First-principles data

With GGA-PBEsol, we obtain for neutral V(O) (4-fold site) in Sr₂CrTaO₆ [No. 87] (30-atom supercell) (remark: not the ground state) a net spin moment of the cell of 9 μB and a largest spin moment on one atom of 2.574 μB.
With HSE06, we obtain for the Sc₂InN₃ (100) surface [No. 129] (slab thickness = 4.8 Å) (remark: doubtful: the run may have ended in a false, metastable or unconverged electronic or spin state) a work function of 3.88 eV.
Calculations on the Co₄Pd₂Ni (112̄0) surface [No. 160] (slab thickness = 3.9 Å) with r²SCAN yield a surface energy of 2.03 J/m².
With LDA, we obtain for an ultrathin sheet of ZnS₂C₂O₆F₆ [No. 148] (layer count 2) a mean electron effective mass of 1.50 electron masses.
Measurements on TiCo3 (Pm-3m) find a volume of 11.38 Å³/atom (diffraction). With MACE-MPA-0 (machine-learned potential), we obtain for L12 TiCo₃ a volume of 11.7 Å³ per atom.
With HSE06, we obtain for the (11-20) surface of SrPtGa [P-6m2] (6.5 Å film) a theoretical band gap of 0.00 eV.
Calculations on LiScAuAl [F-43m] with r²SCAN yield a theoretical widest gap near the Fermi level of 0.528 eV and a theoretical gap between filled and empty levels of 0.528 eV.
Calculations on Rh(Co) in Hf₃Co₂Cu₃ [No. 157] (site fraction 1/6) with HSE06 yield a density of states within about 0.4 eV of the Fermi level of 0.410 states/eV per atom.
With CAM-B3LYP, we obtain for InGaAl₂N₃P [No. 8] a theoretical band gap of 3.24 eV.
With GGA-PBEsol, we obtain for the dicalcium nitride hydride (001) surface [No. 227] (slab thickness = 12.5 Å) an ionization potential of 3.07 eV.
Experiment gives undoped Sr2Ta2O7 (Cmcm) a band gap of 4.6 eV (powder). With r²SCAN, we obtain for Cl(O) (3-fold site) in strontium pyrotantalate [No. 12] (site fraction 1/21) a theoretical widest gap near the Fermi level of 2.922 eV and a theoretical gap between filled and empty levels of 1.542 eV.
Calculations on neutral V(O) (5-fold site) in Ba₂CuWO₆ [No. 139] (30-atom supercell) with r²SCAN yield a net spin moment of the cell of 1 μB and a largest spin moment on one atom of 0.401 μB.
With GGA-PBEsol, we obtain for neutral Hᵢ in K₂MgC₂O₆ [No. 166] (33-atom supercell) a net spin moment of the cell of 1 μB.
With r²SCAN, we obtain for a thin film exposing the (010) face of Ag₂AlF₅ (around 14 Å in thickness, indices relative to the ordered structure's axes, outermost F exchanged for H) an electron affinity of 4.49 eV.
Calculations on the (010) surface of SrCaAuAl [Amm2] (8.7 Å film) with r²SCAN yield a work function of 2.89 eV.
In experiments on LaNbO4 (monoclinic fergusonite, C2/c), the band gap is 4.35 eV (powder, UV-vis diffuse reflectance). Calculations on LaNbO4 [Cmc21] with HSEsol yield a theoretical smallest direct gap of 4.739 eV.
With r2SCAN+SOC, we obtain for the Ca₂Sc₂Sb₂P (100) surface [No. 139] (slab thickness = 12.1 Å) a density of states within about 0.2 eV of the Fermi level of 0.605 states/eV per atom.
With optB88-vdW, we obtain for a neutral Sc-on-Hf antisite (site 2 of 3) in Sc3Hf5N8 [R-3m] (32-atom cell) a density of states within about 0.4 eV of the Fermi level of 0.244 states/eV per atom.
With GGA-PBEsol, we obtain for neutral Cu(Ni) (next to 2 Cu and 10 Ni) in Ni₈Cu₃ [No. 12] (33-atom supercell) a density of states within about 0.4 eV of the Fermi level of 1.410 states/eV per atom, a spin polarisation near the Fermi level of -45.90 %, a net spin moment of the cell of 10.9 μB and a largest spin moment on one atom of 0.617 μB.
With LDA (VWN), we obtain for the Ag₃Cu (101̄0) surface [No. 194] (slab thickness = 9.7 Å) a theoretical band gap of 0.00 eV.
Calculations on S(P) (3-fold site) in Y₂Ni₁₂P₇ [No. 174] (site fraction 1/14) with GAM yield a density of states within about 0.4 eV of the Fermi level of 0.569 states/eV per atom.
With r2SCAN+D3(BJ), we obtain for neutral Sᵢ in ordered Hf₀.₅Zr₀.₅S₂ [No. 15] (36-atom supercell) a largest shift of a host atom of 1.075 Å.
Calculations on the (11-20) surface of YbZn2As2 [P-3m1] (8.3 Å film) with rMS-RPBEl (remark: 4f levels left out) yield an ionization potential of 4.00 eV.
Calculations on the (100) surface of BaMgAg [P4/nmm] (9.4 Å film) with HSE12s yield a theoretical band gap of 0.00 eV.
Calculations on the (100) surface of Au8In [C2/m] (12.9 Å film) with LDA yield a work function of 4.98 eV.
Calculations on an ultrathin sheet of MoReS₄ with TASK yield a theoretical widest gap near the Fermi level of 0.733 eV and a theoretical gap between filled and empty levels of 0.593 eV.
With GGA-PBEsol, we obtain for a thin film exposing the (001) face of CaIn₂Ir₄Sn₄ (thickness ≈ 14 Å, indices referred to the ordered cell) a work function of 4.69 eV.
Calculations on Au(Cu) in copper(II) tantalate [No. 44] (site fraction 1/4) with PBE0 yield a net spin moment of the cell of 2 μB and a largest spin moment on one atom of 0.756 μB.
Calculations on the MgSc₂B₆ (101̄0) surface [No. 191] (slab thickness = 4.7 Å) with vdW-DF-cx yield a theoretical band gap of 0.00 eV.
Calculations on neutral V(Rh) in TiRhAs [No. 157] (27-atom supercell) with r²SCAN yield a density of states within about 0.4 eV of the Fermi level of 0.720 states/eV per atom.
Calculations on the Ca₃Pd₂Ga₃Ge (101̄0) surface [No. 189] (slab thickness = 12.6 Å) with HSE06 yield a work function of 2.77 eV.
With HSE06, we obtain for InAl₂GaP₂Sb₂ [No. 1] a theoretical band gap of 1.73 eV.